Simulation summary

crystal & symmetry & system & theory & remark & computed band gap [eV] & measured \\
\hline
wurtzite GaP & P63mc & - & DFT-HSE06 & - & 2.14 & GaP (wurtzite, P63mc): band gap 2.13 eV (nanostructure, 4 K) \\
Mg4NiPdAl2 & P-6m2, #187 & 3/3 superlattice & DFT-HSE06 & - & 0.00 & - \\
FeCoSi & Pnma, #62 & - & DFT-HSE06 & doubtful: it relaxed to a cell whose proportions differ from the given one's by over 8% & 0.00 & - \\
MgFePt2 & Pmmm, #47 & - & MS-PBEl & - & 0.00 & - \\
EuGe2-type BaSi2 & - & - & DFT-HSE06 & - & 0.00 & BaSi2 (Pnma): band gap 1.24 eV (diffuse reflectance) \\
BaSrMg2Co2Ga4 & P4/mmm & 1 + 1 superlattice & HISS & - & 0.00 & - \\
wurtzite-derived Zn2PN3 & - & - & DFT-r2SCAN & - & 3.17 & band gap 3.7 eV (powder, diffuse reflectance) \\
Sr4BiSbBr2 & P21/m, #11 & 2/2 superlattice & r2SCAN50 & - & 3.24 & - \\
K2FeRuO6 & Fm-3m, #225 & 1/1 superlattice & DFT-PBEsol & doubtful & 0.00 & - \\
MnNiSeS & Pmm2, #25 & 1/1 superlattice & DFT-HSE06 & - & 0.00 & - \\
FePtNiCu & I-4m2, #119 & - & DFT (LDA) & - & 0.00 & - \\
AlSiSb & P3m1, #156 & - & HSE12 & - & 0.90 & - \\
Sc8FeRuCo2 & P422, #89 & 1/1 superlattice & DFT-PBEsol & - & 0.00 & - \\
HfZrCdC & Amm2, #38 & 1/1 superlattice & DFT-r2SCAN & - & 0.00 & - \\
Ag2Sb2TeSe & Pmc21, #26 & 1/1 superlattice & DFT-HSE06 & doubtful & 0.43 & - \\
NbTaCo3Ag & R3m & - & PBEsol+DMFT & - & 0.00 & - \\
Ru2SiGe & P-3m1, #164 & 3/3 superlattice & DFT-r2SCAN & - & 0.00 & RuSi0.5Ge0.5 (alloy, P213): band gap 0.2 eV (electrical transport) \\
TaNbWAl & P4mm, #99 & 1/1 superlattice & DFT (LDA) & - & 0.00 & - \\
NiAuCuIn & P42/mmc, #131 & - & DFT-HSE06 & - & 0.00 & - \\
MgAuB4 & P6/mmm & 2 + 2 superlattice & DFT-HSE06 & - & 0.00 & - \\
SrY2S4 & P2/m, #10 & - & r2SCANh & - & 2.59 & SrY2S4 (orthorhombic, Pnma): band gap 3.1 eV \\
LaAg2AlPb & P4/mmm & 2 + 2 superlattice & MS-PBEl & - & 0.00 & - \\
Ti6AlSn & P-3m1, #164 & 2/2 superlattice & BEEF-vdW & - & 0.00 & - \\
Pt2InGaSi2 & P-4m2, #115 & 1/1 superlattice & DFT-PBEsol & - & 0.00 & - \\